Simulation summary

Hf5N5O2 (C2/m), (001) plane strained biaxially by +0.8%; PET-OMat-S (machine-learned potential); atomic volume: 11.8 Å3/atom
Sn7Si5 (tin silicide) (P3m1), pressure: 1 GPa; PET-OMAD-S (machine-learned potential); atomic volume: 27.4 Å3/atom
Sc2RuBiO6 (scandium ruthenium bismuth oxide) (R3); PBE; atomic volume: 12.8 Å3/atom
intermetallic LiMgSn (P63/mmc); PBE; atomic volume: 22.2 Å3/atom
ZrTe2 (zirconium ditelluride) (P63/mmc); PBE+D3(BJ); atomic volume: 29.5 Å3/atom
ordered Ta0.25Nb0.75C (P-6m2); MACE-MPA-0 (machine-learned potential); atomic volume: 13.2 Å3/atom
cubic barium chloride; PBEsol; atomic volume: 32.0 Å3/atom [observed: volume = 32.95 Å³/atom (diffraction)]
intermetallic Fe2Pt3 (R-3m); LDA; atomic volume: 13.4 Å3/atom
SnO2 (tin dioxide) (C2/c); MACE-MPA-0 (machine-learned potential); atomic volume: 17.0 Å3/atom [observed: SnO2 (P42/mnm): volume = 11.92 Å³/atom (diffraction)]
MgZnAl4O8 (F-43m); MACE-MPA-0+D3(BJ) (machine-learned potential); atomic volume: 9.5 Å3/atom
PbTe (lead telluride) (P63/mmc); PET-OMat-S (machine-learned potential); atomic volume: 43.8 Å3/atom [observed: PbTe (Fm-3m): volume = 33.90 Å³/atom (diffraction)]
rock-salt ScN (Fm-3m), +2% biaxial strain in the (001) plane; PBEsol; atomic volume: 11.5 Å3/atom [observed: unstrained ScN (Fm-3m): volume = 10.94 Å³/atom (diffraction)]
Ag5LiF6 (silver lithium fluoride) (P-3m1), (0001) plane strained biaxially by -1%; PET-MAD-S 1.6 (machine-learned potential); atomic volume: 13.0 Å3/atom
intermetallic Ag2CuSn (P3m1), pressure: 4 GPa; LDA; atomic volume: 16.4 Å3/atom
CoLaScO4 (cobalt lanthanum scandium oxide) (I4mm); CHGNet 0.3.0 (machine-learned potential); atomic volume: 12.5 Å3/atom
VNbO4 (vanadium niobium oxide) (Pc), (001) plane strained biaxially by -1.6%; PBEsol; atomic volume: 10.6 Å3/atom